Calculated properties

Calculations on SrCaSn2O6 (P4/mmm, #123) with r²SCAN yield a computed min. direct gap of 3.326 eV.
With SevenNet-l3i5 (machine-learned potential), we obtain for Mn2NiGaN (P4/mmm, #123) (remark: without LO-TO splitting) a maximum zone-center phonon frequency (no LO-TO splitting) of 500 cm-1.
With PBE+D3(BJ), we obtain for Si5C3 (R3m) (at 2 GPa) a volume per atom of 11.1 Å³/atom.
Calculations on Ti4PdPt3Ge4 (P-43m, #215) with GGA-PBEsol (remark: without LO-TO splitting) yield a maximum zone-center phonon frequency (no LO-TO splitting) of 290 cm-1.
With GGA-PBEsol, we obtain for TiTaAl2 (I4/mmm, #139) a computed electronic band gap of 0.00 eV.
As measured, unstrained Cu3SbS4 (I-42m) has a volume of 19.55 Å³/atom (diffraction). With GGA-PBEsol, we obtain for famatinite Cu3SbS4 (-1.5% biaxial strain in the (100) plane) a volume per atom of 18.9 Å³/atom.
With PBE0@PBE, we obtain for Ga2AlSb3 (P3m1, #156) a computed min. direct gap of 1.482 eV.
Calculations on Al5P3As2 (R3m, #160) with GGA-PBEsol (remark: doubtful: it includes the strain energy of another functional's geometry) yield an enthalpy of formation of -0.51 eV atom⁻¹.
Calculations on LiPt2 (Fd-3m) with CHGNet 0.3.0 (machine-learned potential) (remark: without LO-TO splitting) yield a maximum zone-center phonon frequency (no LO-TO splitting) of 231 cm-1.
With GGA-PBE, we obtain for monoclinic ZrO2 a Debye characteristic temperature from elastic data of 565.6 K.
Calculations on LiPd (Pm-3m, #221) (on the lattice of MgPd) with DFT-LDA yield an elastic constant C44 of 31.09 GPa and a VRH Poisson's ratio of 0.266.
With GGA-PBE, we obtain for rock-salt NdSe (Fm-3m, #225) a density of electronic states g(E) within roughly 0.2 eV on either side of the Fermi level of 2.103 states/eV per atom, an avg. Fermi velocity vF of 1.128 10⁵ m/s, a spin polarization around the Fermi energy of 87.07 %, an arithmetic mean of the Voigt and Reuss shear moduli of 26.67 GPa, an E_VRH of 70.23 GPa and an elastic constant C11 of 138.4 GPa.